According to r2SCAN+rVV10, ZnMn2SiS5 (P21/c) has a site magnetic moment (max.) of 4.21 μB, a μ_0M_s of 0.00 T and an energy gain of the FM state over the most stable alternative spin configuration of -74 meV per magnetic atom.
At the r2SCAN level, FeAl2B2 (P4/mbm, No. 127) (remark: the magnetic order is undecided) shows a site magnetic moment (max.) of 0.73 μB, a μ_0M_s of 0.00 T, a modulus of the electron spin polarization P(EF) of 0.00 % and an energy gain of the FM state over the most stable alternative spin configuration of -4 meV per magnetic atom.
In the lab, Li2VSiO5 (P4/nmm) shows an ordered moment of 0.55 μB (powder, for V, 1.5 K, polarised neutron diffraction). At the r2SCAN+U level, Li2VSiO5 (P4/nmm) shows a site magnetic moment (max.) of 0.71 μB, a μ_0M_s of 0.00 T and an energy gain of the FM state over the most stable alternative spin configuration of -1 meV per magnetic atom.
According to r2SCAN+rVV10, SnIr2O7 (Pm, No. 6) (remark: the magnetic order is undecided) has a site magnetic moment (max.) of 0.63 μB, a μ_0M_s of 0.03 T, a modulus of the electron spin polarization P(EF) of 2 % and an energy gain of the FM state over the most stable alternative spin configuration of -15 meV per magnetic atom.
At the r2SCAN level, MoMnC (Pna2_1, No. 33) shows a site magnetic moment (max.) of 2.79 μB, a μ_0M_s of 0.00 T, a modulus of the electron spin polarization P(EF) of 0.00 % and an energy gain of the FM state over the most stable alternative spin configuration of -14 meV per magnetic atom.
According to r2SCAN+U, V2SiO6 (P2_1/c, No. 14) has a site magnetic moment (max.) of 0.76 μB, a μ_0M_s of 0.12 T and an energy gain of the FM state over the most stable alternative spin configuration of -6.5 meV per magnetic atom.
At the r2SCAN level, Mn3Ni24Ge4Sb (Pm-3m, No. 221) shows a site magnetic moment (max.) of 3.56 μB, a μ_0M_s of 0.65 T, a modulus of the electron spin polarization P(EF) of 29 % and an energy gain of the FM state over the most stable alternative spin configuration of 37 meV per magnetic atom.
At the r2SCAN+U level, Ni2FeCrO5 (C2/m, No. 12) shows a site magnetic moment (max.) of 3.69 μB, a μ_0M_s of 0.00 T and an energy gain of the FM state over the most stable alternative spin configuration of -110.1 meV per magnetic atom.
At the r2SCAN level, Ni2AlZr2N5 (Pc, No. 7) (remark: the magnetic order is undecided) shows a site magnetic moment (max.) of 1.47 μB, a μ_0M_s of 0.11 T and an energy gain of the FM state over the most stable alternative spin configuration of -173 meV per magnetic atom.
According to r2SCAN, NiTi6N7 (R-3, No. 148) has a site magnetic moment (max.) of 1.45 μB, a μ_0M_s of 0.00 T and a modulus of the electron spin polarization P(EF) of 0.00 %.
At the r2SCAN level, Y3Fe7Os2 (R-3m) shows a site magnetic moment (max.) of 2.79 μB, a μ_0M_s of 0.00 T, a modulus of the electron spin polarization P(EF) of 0.00 % and an energy gain of the FM state over the most stable alternative spin configuration of -84 meV per magnetic atom.
At the r2SCAN+U+rVV10 level, FeNb2O7 (P1, No. 1) shows a site magnetic moment (max.) of 3.86 μB, a μ_0M_s of 0.00 T and an energy gain of the FM state over the most stable alternative spin configuration of -8 meV per magnetic atom.
According to r2SCAN+U, FeAlCr2O6 (R3, No. 146) has a site magnetic moment (max.) of 3.91 μB, a μ_0M_s of 0.00 T and an energy gain of the FM state over the most stable alternative spin configuration of -99.9 meV per magnetic atom.
At the r2SCAN+U+rVV10 level, BiNi2AlO6 (P2_1, No. 4) (remark: the magnetic order is undecided) shows a site magnetic moment (max.) of 1.67 μB, a μ_0M_s of 0.00 T and an energy gain of the FM state over the most stable alternative spin configuration of -26 meV per magnetic atom.
At the r2SCAN level, NaLaV2O5F (Pmma, No. 51) shows a site magnetic moment (max.) of 1.14 μB, a μ_0M_s of 0.00 T, a modulus of the electron spin polarization P(EF) of 0.00 % and an energy gain of the FM state over the most stable alternative spin configuration of -28 meV per magnetic atom.
At the r2SCAN+rVV10 level, TiRuTeO7 (C2221) (remark: the magnetic order is undecided) shows a site magnetic moment (max.) of 1.02 μB, a μ_0M_s of 0.22 T, a modulus of the electron spin polarization P(EF) of 99 % and an energy gain of the FM state over the most stable alternative spin configuration of 0.0 meV per magnetic atom.